Computed values

SrGeTeO6 (P312), Te_{Ge} defect
functional: r²SCAN with HSE06 band edges
remark: further charges may be stable
zero phonon line (hole capture at charge 0): 3.19 eV
relaxation energy (hole capture at charge 0): 1.31 eV
mean phonon energy (hole capture at charge 0): 58 meV
classical barrier to nonradiative capture (hole capture at charge 0): 0.67 eV
emission peak if radiative (hole capture at charge 0): 1.88 eV
emission width at 300 K (hole capture at charge 0): 0.72 eV

monoclinic BaCO3 (P21/m), at 300 K
functional: r2SCAN
lattice thermal conductivity: 2.3 W/(m K)
isotopically pure lattice thermal conductivity: 2.4 W/(m K)
lattice thermal conductivity in 100 nm grains: 1.9 W/(m K)
lattice thermal diffusivity: 1.3 mm²/s
heat capacity weighted anharmonic linewidth percent of frequency: 3.2
measured: BaCO3 (Pnma): thermal conductivity 2.3 W/(m K) (polycrystal, 99% dense, 308 K, steady state)

hcp Ho (P63/mmc)
functional: PBE0
lattice constant a: 3.596 Å
lattice constant c: 5.792 Å
measured: a = 3.576, c = 5.617 Å (hcp, 293 K)

NiPt2Au (P4mm)
functional: r2SCAN
quadrupole coupling size (Au): 13.4 MHz
highest NQR line (Au): 6.72 MHz

PtAs2 (Pa-3), on the r2SCAN structure
functional: G0W0 from HSE06
calculated least direct gap: 1.33 eV

In0.75Ga0.25As0.375Sb0.625/Al0.9375Ga0.0625Sb on a (110) GaSb substrate
functional: HSE06+SOC
calculated first layer's gap: 0.147 eV

NaAuC2 (P4/mmm), 197Au Mössbauer spectrum
functional: r2SCAN
quadrupole splitting (Au): -10.10 mm/s
field gradient Vzz (Au): -95.2 ×10²¹ V/m²
field gradient's asymmetry (Au): 0.00

C (Fd-3m), (P_{C} + As_{C}) complex
functional: HSE06
remark: As_C–P_C(-1) is lower with its parts further apart
net spin moment (charge -1): 1 μB

Cr2Se3 (C2/m)
functional: r²SCAN+SOC
magnetic anisotropy constant: 0.51 MJ/m³
magnetic anisotropy energy: 0.16 meV per magnetic atom
magnetic anisotropy field: 1.8 T
magnetic hardness parameter: 1.14
bound on the energy product: 97 kJ/m³

CuAu-I InAlAs2, Al_{i} defect
functional: r²SCAN+rVV10 with HSE06 band edges
remark: further charges may be stable
transition level above valence band (+2/+1): 0.77 eV
transition level below conduction band (+2/+1): 0.76 eV

AuTeSe (P3m1), 197Au Mössbauer spectrum
functional: r²SCAN+rVV10
quadrupole splitting (Au): 0.44 mm/s
field gradient Vzz (Au): 4.17 ×10²¹ V/m²
field gradient's asymmetry (Au): 0.00

SnV4S8 (F-43m)
functional: r²SCAN+SOC
magnetic anisotropy constant: -0.033 MJ/m³
magnetic anisotropy energy: -0.013 meV per magnetic atom

Pd3Au3InAl2 (P-62m), 197Au Mössbauer spectrum
functional: r2SCAN
quadrupole splitting (Au): 0.15 mm/s
field gradient Vzz (Au): 1.27 ×10²¹ V/m²
field gradient's asymmetry (Au): 0.86

Zr6IrP2 (P-62m)
functional: r2SCAN
field gradient Vzz (Ir): 38.0 ×10²¹ V/m²
field gradient's asymmetry (Ir): 0.00
quadrupole coupling size (Ir): 751 MHz
highest NQR line (Ir): 375 MHz

monoclinic HfO2, (C_{O} + Ba_{Hf}) complex
functional: HSE06
remark: Ba_Hf–C_O(-2) is lower with its parts further apart
transition level above valence band (-2/-4): 4.55 eV
transition level below conduction band (-2/-4): 1.17 eV

La2Ir3Al5 (Ibam)
functional: r2SCAN
field gradient's asymmetry (La): 0.11

Na2Si2O5 (Pbcn), at 300 K
functional: r2SCAN
frequency below which heat is carried (50%): 72 cm-1

Mo2NiPt8 (C2/m)
functional: r²SCAN+SOC
orbital moments (spins along [0.47 0 1], Mo): -0.007 μB
orbital moments (spins along [0.47 0 1], Ni): 0.028 μB
orbital moments (spins along b, Mo): -0.008 μB
orbital moments (spins along b, Ni): 0.037 μB

Hf(SO4)2 (Pnma), holes
functional: r²SCAN+SOC
remark: The holes are so heavy that they may hop rather than move in bands, which the calculation assumes
highest power factor over relaxation time (900 K): 11 ×10¹⁰ W/(m K² s)

ScPt2B (P6222)
functional: r2SCAN
field gradient Vzz (Pt): 16.2 ×10²¹ V/m²
field gradient's asymmetry (Pt): 0.22

La2NiAuZn (P21/m)
functional: r2SCAN
quadrupole coupling size (Au): 287 MHz
highest NQR line (Au): 147 MHz

SiOF2 (P21)
functional: r²SCAN+rVV10
rms displacement at 298 K (F, a): 0.194 Å
rms displacement at 298 K (F, b): 0.192 Å
rms displacement at 298 K (F, c): 0.181 Å

SrO2 (Immm)
functional: r²SCAN shifted to the HSE06 gap
onset of direct absorption at 10 per μm: 8.72 eV

CeHf7O16 (P-1)
functional: GW (G0W0 from r²SCAN)
calculated band gap: 4.2 eV

LaYPtCu (Amm2)
functional: r2SCAN
field gradient's asymmetry (La): 0.29

Pd8PtTe2 (C2/m)
functional: r2SCAN
field gradient Vzz (Pt): 6.44 ×10²¹ V/m²
field gradient's asymmetry (Pt): 0.34

La6Ru2IrAu (R3)
functional: r2SCAN
quadrupole coupling size (Au): 163 MHz
highest NQR line (Au): 81.7 MHz

ScIr4Al3 (P4/mmm)
functional: r2SCAN
field gradient Vzz (Ir): -3.17 ×10²¹ V/m²
field gradient's asymmetry (Ir): 0.31

Ag2NiCoF7 (Imma)
functional: r²SCAN+U
field gradient Vzz (Ni): -2.56 ×10²¹ V/m²
field gradient's asymmetry (Ni): 0.07
quadrupole coupling size (Ni): 10.0 MHz
highest NQR line (Ni): 5.02 MHz
field gradient Vzz (Co): -17.7 ×10²¹ V/m²
field gradient's asymmetry (Co): 0.84

TiVS2 (Pmma)
functional: r²SCAN+SOC
magnetic anisotropy constant: 0.17 MJ/m³
magnetic anisotropy energy: 0.033 meV per magnetic atom

Ir0.75Ti0.25O2 (P42/mnm), random alloy
functional: r2SCAN
net spin moment: 0.03 μB/atom

La3YO6 (Ia-3), Mg_{La} defect, in the growth that favours it most
functional: r²SCAN with HSE06 band edges
formation energy with Fermi level at valence band top (charge +2): 0.84 eV